DFT results

A neutral Al vacancy (site 2 of 2) in BiFeAl2O6 (R3) (40-atom cell) was studied in TASK (remark: not the ground state), where its cell spin magnetic moment equals 17 Bohr magnetons and its maximum atom-resolved spin moment equals 4.203 Bohr magnetons.

A nanosheet of ordered Ga2S1.5Te1.5 (No. 8) (2-layer stack) was studied in DFT (LDA), where its cleavage energy Ecl equals 0.21 J m-2.

Within SCAN+rVV10, a neutral oxygen vacancy (3-fold site) in CuSO3 (No. 12) (30-atom cell, chemical potentials of the pure elements) (remark: doubtful: it includes the strain energy of another functional's geometry) is found to have a formation energy E_f of 3.03 eV.

A (010)-oriented film of RuCuO4 (t_film ≈ 9 Å, surface ∥ parent {100}_tet, S replacing the outermost O) was studied in DFT-PBEsol, where its vacuum work function equals 5.94 eV.

GaAl2P2Sb(010) surface (No. 8) (film thickness 8.0 Å) was studied in hybrid DFT (HSE06), where its calculated minimum direct energy gap equals 1.987 eV.

Within TASK, ordered Ga0.4Al0.6As0.4Sb0.6 (No. 160) is found to have a hole conductivity effective mass (directional harmonic mean) of 0.191 mₑ.

Within DFT (r2SCAN), neutral antisite manganese on the phosphorus sublattice in MnVP2O8F2 (No. 2) (28-atom host supercell) is found to have a cell spin magnetic moment of 10 Bohr magnetons and a maximum atom-resolved spin moment of 3.433 Bohr magnetons.

MnRhAs (No. 186) was studied in DFT-PBEsol, where its bulk modulus K equals 154 GPa. In experiments on MnRhAs (P-62m), the bulk modulus is 117.2 GPa (high-pressure X-ray diffraction).